* InLu3P in Pm-3m: PET-OMAD-S (machine-learned potential) arithmetic mean of the Voigt and Reuss shear moduli 37.14 GPa, isotropic Young's modulus in the Voigt–Reuss–Hill (VRH) scheme 94.77 GPa, C11 182.4 GPa, C12 14.48 GPa, C44 19.97 GPa, Voigt-Reuss-Hill Poisson ratio ν_VRH 0.276
* B2 TiRu in Pm-3m: r2SCAN V/N 14.4 Å³/atom [measured: volume = 14.47 Å³/atom (diffraction)]
* Cd4CaSrP4 in C2/m: LDA V/N 21.7 Å³/atom
* Y2B in R-3m: PBEsol electronic DOS in a window of about ±0.2 eV centered on the Fermi energy 1.786 states/eV per atom, average Fermi velocity 1.805 10⁵ m/s, Drude plasma energy ħω_p averaged over directions 3.216 eV, in-plane Drude plasma frequency 3.531 eV, Drude ħω_p (c-axis component) 2.467 eV, ρ0λ averaged over transport directions 10.34 10⁻¹⁶ Ω m²
* half-Heusler PtHfGe: LDA lowest optical phonon frequency at Γ (imaginary shown as negative) 176.3 1/cm, average high-frequency dielectric constant 16.67, direction-averaged n(0) 4.083, ne − no 0.000
* rhombohedral AlLaO3, at p = 12 GPa: PBEsol computed min. direct gap 3.835 eV [measured: AlLaO3 (R-3c) at ambient pressure: band gap = 5.6 eV (single crystal, optical measurement)]
* cubic perovskite CdCsBr3: SCAN V/N 33.7 Å³/atom [measured: volume = 30.28 Å³/atom (diffraction)]
* 2H-AlN, -0.5% (10-10) biaxial strain: PBEsol hole effective mass (harmonic mean over directions) 0.654 mₑ, arithmetic mean of the Voigt and Reuss shear moduli 119.1 GPa, isotropic Young's modulus in the Voigt–Reuss–Hill (VRH) scheme 299.9 GPa, total energy per atom referenced to zero strain 0.678 meV/atom, average in-plane stress (tensile positive) -2.005 GPa [measured: unstrained AlN (P63mc): shear modulus = 128 GPa (isotropic average), Young's modulus = 320 GPa (ceramic)]
* wolframite TaInO4: LDA hole effective mass (harmonic mean over directions) 1.891 mₑ
* HfWTiC3 in P3m1, on the lattice of HfWVC3: PBE electronic DOS in a window of about ±0.2 eV centered on the Fermi energy 0.251 states/eV per atom
* rock-salt CaS in Fm-3m, +0.75% (001) biaxial strain: PBEsol hole effective mass (harmonic mean over directions) 0.477 mₑ, arithmetic mean of the Voigt and Reuss shear moduli 40.95 GPa, isotropic Young's modulus in the Voigt–Reuss–Hill (VRH) scheme 99.65 GPa, total energy per atom referenced to zero strain 1.153 meV/atom, average in-plane stress (tensile positive) 1.101 GPa
* Zn4Li4PN3 in P-43m: WC ΔE_mix vs. F-43m LiZnP and F-43m LiZnN 108.0 meV/atom